DFT results

We ran r2SCAN on Y4Au3Ge [Pmm2] and found that its product of resistivity and electron mean free path along the least favourable axis is 119 ×10⁻¹⁶ Ω m². When AuSbS2 [P-1] is calculated with r²SCAN+rVV10 shifted to the HSE06 gap, the refractive index in the long-wavelength limit is 2.96, the electronic part of the relative permittivity (ε_el) is 8.79, the 589 nm refractive index is 3.39, the optical anisotropy Δn in the long-wavelength limit is 0.585, the birefringence at 589 nm is 0.896 and the energy at which direct absorption first reaches 1 per micrometre is 1.92 eV. When SrCu3Pd4O12 [Im-3] is calculated with r²SCAN+U, the real part of the relative permittivity at 633 nm is 10 and the imaginary part of the dielectric function at 633 nm is 11. Measurements on SnO2 (Pbcn) find a bulk modulus of 208 GPa (powder, X-ray diffraction in a diamond anvil cell). When alpha-PbO2-type SnO2 is calculated with r2SCAN, the bulk elastic modulus is 200 GPa.